Simulation summary

hexagonal Ta6AlGaP (tantalum aluminum gallium phosphide) in P-6, no. 174
functional: MACE-MPA-0 (machine-learned potential)
average volume per atom: 16.3 Å3/atom

triclinic CuAg2PO4 in P1, no. 1, uniaxially strained by -1.6% along [001]
functional: LAK
electron effective mass m*: 0.86 m0

rhombohedral Co-Cu-Al compound Co4CuAl3 in R-3m, no. 166, in the unit cell of Rh4CuAl3
functional: BLYP
calculated band gap Eg: 0.00 eV

Hf2Mn3Ga in R-3m, at 5 GPa
functional: HSE06
calculated band gap Eg: 0.00 eV

tetragonal V-Ru-Fe compound V5Ru2Fe in I4/mmm, no. 139
functional: MACE-MPA-0 (machine-learned potential)
modulus of rigidity (Hill average): 96.38 GPa
modulus of elasticity (Hill average): 256.1 GPa
elastic tensor component C11: 375.8 GPa
elastic tensor component C12: 181.7 GPa
elastic tensor component C13: 188.8 GPa
elastic tensor component C33: 367.4 GPa

trigonal Pt-Co compound Pt2Co3 in P-3m1, no. 164
functional: EAM (force field)
wavenumber of the lowest-lying optical phonon at the Brillouin zone centre (negative if imaginary): 100.8 1/cm

Ag2Al in Cmcm
functional: PBEsol
θD^el: 283.9 K

tetragonal PdS
functional: PBEsol
average volume per atom: 16.9 Å3/atom
observed: volume 17.08 Å³/atom (diffraction)